cubic LaAlO3 in Pm-3m, +1% biaxial strain in the (001) plane
functional: revPBE
computed smallest direct gap: 3.547 eV
experiment: unstrained LaAlO3 (R-3c): band gap 5.6 eV (single crystal, optical measurement)